PET-OMat-S (machine-learned potential) run on AlB2-type Zn₂Sc, biaxially strained by -3% in the (0001) plane finished: energy relative to the unstrained cell = 18.91 meV/atom, mean in-plane stress, positive in tension = -6.040 GPa
DFT-r2SCAN run on Pb₂SrCs₂Se₄ in C2/m, No. 12, biaxially strained by -0.5% in the (001) plane finished: lowest optical phonon at the zone centre (negative if imaginary) = 27.03 cm⁻¹, mean electronic relative permittivity = 5.406, long-wavelength refractive index (mean over directions) = 2.325
DFT-PBEsol run on Cs3GaF6 in P-1 finished: formation energy = -2.81 eV per atom
DFT-PBEsol run on Zn₄Hg₂S₅Se in R3m, No. 160 (remark: without LO-TO splitting) finished: highest zone-center phonon frequency = 332 cm⁻¹
DFT (LDA) run on barium triselenide in P4̄2₁m, No. 113, uniaxially strained by +2.4% along [100] finished: computed band gap = 0.72 eV [experiment: unstrained BaSe3 (P-421m): band gap 1.6 eV (powder, optical absorption edge)]
DFT-PBEsol run on TiSiC₂ in P3m1, No. 156 finished: lowest optical phonon at the zone centre (negative if imaginary) = 201.0 cm⁻¹
DFT-PBEsol run on Na₂K₂CsH₅ in C2/m, No. 12 finished: static dielectric constant = 11.2
DFT-PBEsol run on PtFeO₃ in R3̄, No. 148 (remark: not the ground state) finished: volume = 10.7 Å³ per atom
HISS run on Cd₄MgSe₅ in R3m, No. 160 (remark: without LO-TO splitting) finished: highest zone-center phonon frequency = 308 cm⁻¹
DFT-PBEsol run on Pd₂P₄SO₁₁ in P2, No. 3 finished: mean electronic relative permittivity = 3.557, long-wavelength refractive index (mean over directions) = 1.886
DFT-PBEsol run on ZnAuCd₂Ba in I4mm, No. 107, lattice parameters set to BaMg₂AuZn values finished: resistivity from phonons at 300 K (in the basal plane) = 24.02 μΩ cm, resistivity from phonons at 300 K (along c) = 28.16 μΩ cm, electron-phonon coupling constant λ = 0.594, electrons' mean free path at 300 K = 5.591 nm
DFT-HSE06 run on BaAsF in Cmcm, No. 63, +2% (001) biaxial strain, out-of-plane dimension fixed finished: energy relative to the unstrained cell = 6.112 meV/atom, mean in-plane stress, positive in tension = 1.894 GPa